First-principles data

DFT-r2SCAN gives SrLaMgTaO6 (Pc) a lattice thermal conductivity κa at 300 K from r2SCAN BTE calculations of 3.70 W/(m K), a κL along b at 300 K (r2SCAN, phonon BTE) of 3.15 W/(m K), a c-axis phonon thermal conductivity κph at T = 300 K (Boltzmann transport equation, r²SCAN meta-GGA) of 3.58 W/(m K), a phonon mean free path at which the normalized cumulative κL reaches 0.5 (BTE with r2SCAN, T = 300 K) of 67.2 nm, a κL (avg., isotopically pure, 300 K, r2SCAN-BTE) of 3.51 W/(m K) and a four-phonon (4ph) share of scattering among the phonons responsible for heat transport at 300 K from the Peierls–Boltzmann equation in r2SCAN of 5.8 %. DFT-r2SCAN gives α-germanium nitride a lattice thermal conductivity κa at 300 K from r2SCAN BTE calculations of 38.68 W/(m K), a κL along b at 300 K (r2SCAN, phonon BTE) of 38.68 W/(m K), a c-axis phonon thermal conductivity κph at T = 300 K (Boltzmann transport equation, r²SCAN meta-GGA) of 59.13 W/(m K), a phonon mean free path at which the normalized cumulative κL reaches 0.5 (BTE with r2SCAN, T = 300 K) of 349.9 nm, a κL (avg., isotopically pure, 300 K, r2SCAN-BTE) of 49.41 W/(m K) and a four-phonon (4ph) share of scattering among the phonons responsible for heat transport at 300 K from the Peierls–Boltzmann equation in r2SCAN of 3.0 %. DFT-r2SCAN predicts that Ga3VO7 (R3m) has a lattice thermal conductivity κa at 300 K from r2SCAN BTE calculations of 4.24 W/(m K), a κL along b at 300 K (r2SCAN, phonon BTE) of 4.24 W/(m K), a c-axis phonon thermal conductivity κph at T = 300 K (Boltzmann transport equation, r²SCAN meta-GGA) of 3.92 W/(m K), a phonon mean free path at which the normalized cumulative κL reaches 0.5 (BTE with r2SCAN, T = 300 K) of 22.1 nm, a κL (avg., isotopically pure, 300 K, r2SCAN-BTE) of 4.15 W/(m K) and a four-phonon (4ph) share of scattering among the phonons responsible for heat transport at 300 K from the Peierls–Boltzmann equation in r2SCAN of 30.0 %. DFT-r2SCAN gives Cu2Ta4O11 (C2/c, monoclinic) a lattice thermal conductivity κa at 300 K from r2SCAN BTE calculations of 1.22 W/(m K), a κL along b at 300 K (r2SCAN, phonon BTE) of 1.24 W/(m K), a c-axis phonon thermal conductivity κph at T = 300 K (Boltzmann transport equation, r²SCAN meta-GGA) of 1.99 W/(m K), a phonon mean free path at which the normalized cumulative κL reaches 0.5 (BTE with r2SCAN, T = 300 K) of 2.2 nm, a κL (avg., isotopically pure, 300 K, r2SCAN-BTE) of 1.52 W/(m K) and a four-phonon (4ph) share of scattering among the phonons responsible for heat transport at 300 K from the Peierls–Boltzmann equation in r2SCAN of 22.5 %. DFT-r2SCAN predicts that Zn2Ge2As3P (C2, monoclinic) has a lattice thermal conductivity κa at 300 K from r2SCAN BTE calculations of 18.57 W/(m K), a κL along b at 300 K (r2SCAN, phonon BTE) of 19.67 W/(m K), a c-axis phonon thermal conductivity κph at T = 300 K (Boltzmann transport equation, r²SCAN meta-GGA) of 18.89 W/(m K), a phonon mean free path at which the normalized cumulative κL reaches 0.5 (BTE with r2SCAN, T = 300 K) of 220.3 nm, a κL (avg., isotopically pure, 300 K, r2SCAN-BTE) of 19.89 W/(m K) and a four-phonon (4ph) share of scattering among the phonons responsible for heat transport at 300 K from the Peierls–Boltzmann equation in r2SCAN of 7.6 %. DFT-r2SCAN predicts that Ag2InBS4 (I-4, tetragonal) has a lattice thermal conductivity κa at 300 K from r2SCAN BTE calculations of 0.72 W/(m K), a κL along b at 300 K (r2SCAN, phonon BTE) of 0.72 W/(m K), a c-axis phonon thermal conductivity κph at T = 300 K (Boltzmann transport equation, r²SCAN meta-GGA) of 0.50 W/(m K), a phonon mean free path at which the normalized cumulative κL reaches 0.5 (BTE with r2SCAN, T = 300 K) of 4.2 nm, a κL (avg., isotopically pure, 300 K, r2SCAN-BTE) of 0.66 W/(m K) and a four-phonon (4ph) share of scattering among the phonons responsible for heat transport at 300 K from the Peierls–Boltzmann equation in r2SCAN of 28.6 %. r²SCAN+rVV10 predicts that chalcopyrite zinc tin phosphide has a lattice thermal conductivity κa at 300 K from r2SCAN BTE calculations of 39.99 W/(m K), a κL along b at 300 K (r2SCAN, phonon BTE) of 39.99 W/(m K), a c-axis phonon thermal conductivity κph at T = 300 K (Boltzmann transport equation, r²SCAN meta-GGA) of 41.13 W/(m K), a phonon mean free path at which the normalized cumulative κL reaches 0.5 (BTE with r2SCAN, T = 300 K) of 440.4 nm, a κL (avg., isotopically pure, 300 K, r2SCAN-BTE) of 46.51 W/(m K) and a four-phonon (4ph) share of scattering among the phonons responsible for heat transport at 300 K from the Peierls–Boltzmann equation in r2SCAN of 15.9 %. Experiment gives it a thermal conductivity of 4.2 W/(m K) (polycrystal, 300 K, flash thermal diffusivity). DFT-r2SCAN gives K2PdAs2 (Cmcm, orthorhombic) a lattice thermal conductivity κa at 300 K from r2SCAN BTE calculations of 0.69 W/(m K), a κL along b at 300 K (r2SCAN, phonon BTE) of 0.69 W/(m K), a c-axis phonon thermal conductivity κph at T = 300 K (Boltzmann transport equation, r²SCAN meta-GGA) of 1.00 W/(m K), a phonon mean free path at which the normalized cumulative κL reaches 0.5 (BTE with r2SCAN, T = 300 K) of 14.4 nm, a κL (avg., isotopically pure, 300 K, r2SCAN-BTE) of 0.79 W/(m K) and a four-phonon (4ph) share of scattering among the phonons responsible for heat transport at 300 K from the Peierls–Boltzmann equation in r2SCAN of 12.1 %. DFT-r2SCAN gives calcium ferrite-type CaAl2O4 a lattice thermal conductivity κa at 300 K from r2SCAN BTE calculations of 10.60 W/(m K), a κL along b at 300 K (r2SCAN, phonon BTE) of 22.21 W/(m K), a c-axis phonon thermal conductivity κph at T = 300 K (Boltzmann transport equation, r²SCAN meta-GGA) of 9.70 W/(m K), a phonon mean free path at which the normalized cumulative κL reaches 0.5 (BTE with r2SCAN, T = 300 K) of 20.1 nm, a κL (avg., isotopically pure, 300 K, r2SCAN-BTE) of 14.34 W/(m K) and a four-phonon (4ph) share of scattering among the phonons responsible for heat transport at 300 K from the Peierls–Boltzmann equation in r2SCAN of 3.4 %. r²SCAN+rVV10 predicts that CuMgInTe3 (Cm, monoclinic) has a lattice thermal conductivity κa at 300 K from r2SCAN BTE calculations of 5.74 W/(m K), a κL along b at 300 K (r2SCAN, phonon BTE) of 7.20 W/(m K), a c-axis phonon thermal conductivity κph at T = 300 K (Boltzmann transport equation, r²SCAN meta-GGA) of 5.52 W/(m K), a phonon mean free path at which the normalized cumulative κL reaches 0.5 (BTE with r2SCAN, T = 300 K) of 113.0 nm, a κL (avg., isotopically pure, 300 K, r2SCAN-BTE) of 6.29 W/(m K) and a 4ph share of heat-carrying phonon scattering at T = 300 K in vdW-corrected r2SCAN of 18.9 %. DFT-r2SCAN gives L-Mg2NF a lattice thermal conductivity κa at 300 K from r2SCAN BTE calculations of 15.94 W/(m K), a κL along b at 300 K (r2SCAN, phonon BTE) of 15.94 W/(m K), a c-axis phonon thermal conductivity κph at T = 300 K (Boltzmann transport equation, r²SCAN meta-GGA) of 10.97 W/(m K), a phonon mean free path at which the normalized cumulative κL reaches 0.5 (BTE with r2SCAN, T = 300 K) of 55.0 nm, a κL (avg., isotopically pure, 300 K, r2SCAN-BTE) of 14.58 W/(m K) and a four-phonon (4ph) share of scattering among the phonons responsible for heat transport at 300 K from the Peierls–Boltzmann equation in r2SCAN of 17.2 %. r²SCAN+rVV10 gives ordered Mg0.2Zn0.8S (P3m1, trigonal) a lattice thermal conductivity κa at 300 K from r2SCAN BTE calculations of 23.91 W/(m K), a κL along b at 300 K (r2SCAN, phonon BTE) of 23.91 W/(m K), a c-axis phonon thermal conductivity κph at T = 300 K (Boltzmann transport equation, r²SCAN meta-GGA) of 12.68 W/(m K), a phonon mean free path at which the normalized cumulative κL reaches 0.5 (BTE with r2SCAN, T = 300 K) of 230.9 nm, a κL (avg., isotopically pure, 300 K, r2SCAN-BTE) of 21.34 W/(m K) and a four-phonon (4ph) share of scattering among the phonons responsible for heat transport at 300 K from the Peierls–Boltzmann equation in r2SCAN of 13.7 %. r²SCAN+rVV10 gives In3AlAs4 (P-43m) a lattice thermal conductivity κa at 300 K from r2SCAN BTE calculations of 17.35 W/(m K), a κL along b at 300 K (r2SCAN, phonon BTE) of 17.35 W/(m K), a c-axis phonon thermal conductivity κph at T = 300 K (Boltzmann transport equation, r²SCAN meta-GGA) of 17.35 W/(m K), a phonon mean free path at which the normalized cumulative κL reaches 0.5 (BTE with r2SCAN, T = 300 K) of 268.0 nm, a κL (avg., isotopically pure, 300 K, r2SCAN-BTE) of 17.38 W/(m K) and a four-phonon (4ph) share of scattering among the phonons responsible for heat transport at 300 K from the Peierls–Boltzmann equation in r2SCAN of 14.3 %. DFT-r2SCAN predicts that NaAl5Ti2O12 (Pbam, orthorhombic) has a lattice thermal conductivity κa at 300 K from r2SCAN BTE calculations of 4.59 W/(m K), a κL along b at 300 K (r2SCAN, phonon BTE) of 4.13 W/(m K), a c-axis phonon thermal conductivity κph at T = 300 K (Boltzmann transport equation, r²SCAN meta-GGA) of 17.05 W/(m K), a phonon mean free path at which the normalized cumulative κL reaches 0.5 (BTE with r2SCAN, T = 300 K) of 11.0 nm, a κL (avg., isotopically pure, 300 K, r2SCAN-BTE) of 8.66 W/(m K) and a four-phonon (4ph) share of scattering among the phonons responsible for heat transport at 300 K from the Peierls–Boltzmann equation in r2SCAN of 7.9 %. DFT-r2SCAN predicts that Bi4Ge3O12 (I-43d) has a lattice thermal conductivity κa at 300 K from r2SCAN BTE calculations of 1.93 W/(m K), a κL along b at 300 K (r2SCAN, phonon BTE) of 1.93 W/(m K), a c-axis phonon thermal conductivity κph at T = 300 K (Boltzmann transport equation, r²SCAN meta-GGA) of 1.93 W/(m K), a phonon mean free path at which the normalized cumulative κL reaches 0.5 (BTE with r2SCAN, T = 300 K) of 51.3 nm, a κL (avg., isotopically pure, 300 K, r2SCAN-BTE) of 2.08 W/(m K) and a four-phonon (4ph) share of scattering among the phonons responsible for heat transport at 300 K from the Peierls–Boltzmann equation in r2SCAN of 12.5 %. In experiments on it, the thermal conductivity is 2.59 W/(m K) (eulytine, single crystal, 300 K). r²SCAN+rVV10 predicts that CuInSeS (I2_12_12_1, orthorhombic) has a lattice thermal conductivity κa at 300 K from r2SCAN BTE calculations of 7.03 W/(m K), a κL along b at 300 K (r2SCAN, phonon BTE) of 6.86 W/(m K), a c-axis phonon thermal conductivity κph at T = 300 K (Boltzmann transport equation, r²SCAN meta-GGA) of 6.46 W/(m K), a phonon mean free path at which the normalized cumulative κL reaches 0.5 (BTE with r2SCAN, T = 300 K) of 199.5 nm, a κL (avg., isotopically pure, 300 K, r2SCAN-BTE) of 6.83 W/(m K) and a 4ph share of heat-carrying phonon scattering at T = 300 K in vdW-corrected r2SCAN of 18.7 %. DFT-r2SCAN predicts that Pb2PtO6 (Pnnm, orthorhombic) has a lattice thermal conductivity κa at 300 K from r2SCAN BTE calculations of 5.69 W/(m K), a κL along b at 300 K (r2SCAN, phonon BTE) of 14.94 W/(m K), a c-axis phonon thermal conductivity κph at T = 300 K (Boltzmann transport equation, r²SCAN meta-GGA) of 8.63 W/(m K), a phonon mean free path at which the normalized cumulative κL reaches 0.5 (BTE with r2SCAN, T = 300 K) of 109.5 nm, a κL (avg., isotopically pure, 300 K, r2SCAN-BTE) of 9.78 W/(m K) and a four-phonon (4ph) share of scattering among the phonons responsible for heat transport at 300 K from the Peierls–Boltzmann equation in r2SCAN of 10.0 %. DFT-r2SCAN gives ordered Mg0.2Cd0.8O (I-4, tetragonal) a lattice thermal conductivity κa at 300 K from r2SCAN BTE calculations of 8.32 W/(m K), a κL along b at 300 K (r2SCAN, phonon BTE) of 8.32 W/(m K), a c-axis phonon thermal conductivity κph at T = 300 K (Boltzmann transport equation, r²SCAN meta-GGA) of 6.60 W/(m K), a phonon mean free path at which the normalized cumulative κL reaches 0.5 (BTE with r2SCAN, T = 300 K) of 86.3 nm, a κL (avg., isotopically pure, 300 K, r2SCAN-BTE) of 7.90 W/(m K) and a Γ_4ph/Γ_total of heat-carrying phonons (r2SCAN, 300 K) of 12.8 %. DFT-r2SCAN gives AgGaGeS4 (I-4) a lattice thermal conductivity κa at 300 K from r2SCAN BTE calculations of 2.53 W/(m K), a κL along b at 300 K (r2SCAN, phonon BTE) of 2.53 W/(m K), a c-axis phonon thermal conductivity κph at T = 300 K (Boltzmann transport equation, r²SCAN meta-GGA) of 2.78 W/(m K), a phonon mean free path at which the normalized cumulative κL reaches 0.5 (BTE with r2SCAN, T = 300 K) of 47.2 nm, a κL (avg., isotopically pure, 300 K, r2SCAN-BTE) of 2.64 W/(m K) and a four-phonon (4ph) share of scattering among the phonons responsible for heat transport at 300 K from the Peierls–Boltzmann equation in r2SCAN of 17.9 %. When AgGaGeS4 (Fdd2) is measured, the thermal conductivity is 0.399 W/(m K) (single crystal, 298 K). DFT-r2SCAN gives chalcopyrite BeSiAs2 (I-42d) a lattice thermal conductivity κa at 300 K from r2SCAN BTE calculations of 122.75 W/(m K), a κL along b at 300 K (r2SCAN, phonon BTE) of 122.75 W/(m K), a c-axis phonon thermal conductivity κph at T = 300 K (Boltzmann transport equation, r²SCAN meta-GGA) of 124.28 W/(m K), a phonon mean free path at which the normalized cumulative κL reaches 0.5 (BTE with r2SCAN, T = 300 K) of 383.8 nm, a κL (avg., isotopically pure, 300 K, r2SCAN-BTE) of 124.45 W/(m K) and a Γ_4ph/Γ_total of heat-carrying phonons (r2SCAN, 300 K) of 14.12 %. DFT-r2SCAN predicts that Ca2BiScO6 (P2_1/c, monoclinic) has a lattice thermal conductivity κa at 300 K from r2SCAN BTE calculations of 3.93 W/(m K), a κL along b at 300 K (r2SCAN, phonon BTE) of 3.89 W/(m K), a c-axis phonon thermal conductivity κph at T = 300 K (Boltzmann transport equation, r²SCAN meta-GGA) of 4.27 W/(m K), a phonon mean free path at which the normalized cumulative κL reaches 0.5 (BTE with r2SCAN, T = 300 K) of 42.1 nm, a κL (avg., isotopically pure, 300 K, r2SCAN-BTE) of 4.14 W/(m K) and a four-phonon (4ph) share of scattering among the phonons responsible for heat transport at 300 K from the Peierls–Boltzmann equation in r2SCAN of 12.3 %. DFT-r2SCAN gives SmZnPO (R-3m, rhombohedral) a lattice thermal conductivity κa at 300 K from r2SCAN BTE calculations of 10.77 W/(m K), a κL along b at 300 K (r2SCAN, phonon BTE) of 10.77 W/(m K), a c-axis phonon thermal conductivity κph at T = 300 K (Boltzmann transport equation, r²SCAN meta-GGA) of 5.82 W/(m K), a phonon mean free path at which the normalized cumulative κL reaches 0.5 (BTE with r2SCAN, T = 300 K) of 75.8 nm, a κL (avg., isotopically pure, 300 K, r2SCAN-BTE) of 9.44 W/(m K) and a four-phonon (4ph) share of scattering among the phonons responsible for heat transport at 300 K from the Peierls–Boltzmann equation in r2SCAN of 6.4 %. DFT-r2SCAN gives Mg2InSbN4 (Pmn21) a lattice thermal conductivity κa at 300 K from r2SCAN BTE calculations of 60.93 W/(m K), a κL along b at 300 K (r2SCAN, phonon BTE) of 37.32 W/(m K), a c-axis phonon thermal conductivity κph at T = 300 K (Boltzmann transport equation, r²SCAN meta-GGA) of 48.13 W/(m K), a phonon mean free path at which the normalized cumulative κL reaches 0.5 (BTE with r2SCAN, T = 300 K) of 292.8 nm, a κL (avg., isotopically pure, 300 K, r2SCAN-BTE) of 50.12 W/(m K) and a four-phonon (4ph) share of scattering among the phonons responsible for heat transport at 300 K from the Peierls–Boltzmann equation in r2SCAN of 3.4 %. r²SCAN+rVV10 gives tetradymite Bi2Te2S a lattice thermal conductivity κa at 300 K from r2SCAN BTE calculations of 2.71 W/(m K), a κL along b at 300 K (r2SCAN, phonon BTE) of 2.71 W/(m K), a c-axis phonon thermal conductivity κph at T = 300 K (Boltzmann transport equation, r²SCAN meta-GGA) of 0.79 W/(m K), a phonon mean free path at which the normalized cumulative κL reaches 0.5 (BTE with r2SCAN, T = 300 K) of 33.0 nm, a κL (avg., isotopically pure, 300 K, r2SCAN-BTE) of 2.08 W/(m K) and a four-phonon (4ph) share of scattering among the phonons responsible for heat transport at 300 K from the Peierls–Boltzmann equation in r2SCAN of 11.0 %.